Simulation summary

formula	space group	case	functional	remark	result	observed
beta-Lu$_2$Si$_2$O$_7$ (110)	-	t$_{film}$ = 5.3 Å	PBEsol	-	theoretical smallest direct gap 3.566 eV	bulk Lu2Si2O7 (C2/m): optical gap 7.15 eV (10 K, exciton peak in synchrotron VUV luminescence excitation)
MnCo$_6$Pt	P4/mmm, tetragonal	Zn dopant on a Co site (next to 8 Co and 4 Mn), 16.7% Zn-doped	PBE	-	density of states within about 0.4 eV of the Fermi level 1.126 states/eV per atom; spin polarisation near the Fermi level -44.90 %; net spin moment of the cell 11.44 μB; largest spin moment on one atom 2.902 μB	-
1T-TaSe2	P-3m1	under -3% of biaxial strain in the (0001) plane	LDA	-	density of states within about 0.4 eV of the Fermi level 0.436 states/eV per atom	-
Ti3Co2PtGeSi2	Amm2	-	PBEsol	-	formation energy -0.84 eV/atom	-
rutile TiO$_2$ (110)	-	t$_{film}$ = 9.7 Å	PBEsol	-	electron affinity 5.86 eV	TiO2 (rutile, P42/mnm): electron affinity 3.9 eV (approximate)
Hg$_2$TeSe	P$\bar{4}$m2, tetragonal	-	PBE	-	energy of mixing from HgTe and HgSe in the F-43m structure 10.41 meV/atom	-
PtPdSe$_2$S$_2$	P2$_1$, monoclinic	neutral missing Pt atom, supercell of 24 atoms	PBE	-	theoretical gap between filled and empty levels 0.000 eV	-
zinc-blende CdTe	F-43m	(110) surface, 4.6 Å film	vdW-DF	-	electron affinity 3.09 eV	CdTe (F-43m): electron affinity 4.28 eV
In3P2As	P3m1	(11-20) surface, 8.3 Å film	PET-OMat-S (machine-learned potential)	-	surface energy 0.51 J/m2	-
Ni$_6$TlAlN$_2$	P4/mmm, tetragonal	Zn dopant on a Ni site (12-fold site), 8.33% Zn-doped	PBEsol	-	density of states within about 0.4 eV of the Fermi level 0.511 states/eV per atom	-
Ga$_4$C	R$\bar{3}$m, rhombohedral	neutral missing C atom (4-fold site), supercell of 30 atoms, under gallium-rich conditions	PBEsol	doubtful: it includes the strain energy of another functional's geometry	formation energy 2.12 eV	-
PdNi$_4$	C2/m, monoclinic	-	EAM (force field)	-	shear modulus (Hill average) 62.18 GPa; Young's modulus (Hill average) 165.2 GPa; Poisson's ratio (Hill average) 0.328; longitudinal speed of sound in a polycrystal 5.032 km/s; transverse speed of sound in a polycrystal 2.544 km/s; elastic Debye temperature 373.0 K	-
Nb$_2$Cd$_3$Sb$_2$P$_2$	Cmm2, orthorhombic	-	PBEsol	doubtful: the cell and its end members may not have kept one structure	energy of mixing from Nb2Cd3P4 and Nb2Cd3Sb4 in the P-43m structure -29.06 meV/atom	-
GeSc$_2$Te$_4$ (100)	I$\bar{4}$m2, tetragonal	t$_{film}$ = 8.9 Å	LDA	-	surface energy 0.42 J/m2	-
Sr$_2$NbTiO$_6$	P4/mmm, tetragonal	neutral missing O atom (next to 2 Nb), 30-atom supercell, referenced to the pure elements	PBE	doubtful: it includes the strain energy of another functional's geometry	formation energy 5.99 eV	-
Ta$_2$Te	P4/nmm, tetragonal	nanosheet, 1 ML	rev-vdW-DF2	-	work function 4.08 eV	-
BaLaGaO4	P212121	Ge substituting for Ga, 1 in 4	PBE	-	net spin moment of the cell 0.999 μB; largest spin moment on one atom 0.224 μB	-
cubic perovskite CdCsF3	-	aluminum substitutional on cadmium, 25% Al	PBEsol	-	lattice constant a 4.438 Å; mean distance from the doped site to its 6 nearest neighbours 1.857 Å; change in volume per atom -1.329 %	-
ZnGeN$_2$	R3m, rhombohedral	-	BLYP	-	theoretical band gap 0.00 eV	ZnGeN2 (Pna21): band gap 3.2 eV
CeNi$_2$GaAs (100)	I4mm, tetragonal	t$_{film}$ = 8.1 Å	r2SCAN	-	work function 4.01 eV	-
SnSO$_4$	Pnma, orthorhombic	nanosheet, 1 ML	rev-vdW-DF2	-	ionization energy 8.36 eV	-
Al$_4$As$_2$PSb	Pm, monoclinic	-	PBE	doubtful	static dielectric constant 12.1	-
Hf$_2$Zr$_2$CN$_3$ (11$\bar{2}$0)	R3m, rhombohedral	t$_{film}$ = 6.4 Å	PET-OMat-S (machine-learned potential)	-	surface energy 2.54 J/m2	-
NiAl$_5$ (100)	C2/m, monoclinic	t$_{film}$ = 13.3 Å	r2SCAN	-	density of states within about 0.2 eV of the Fermi level 0.432 states/eV per atom	-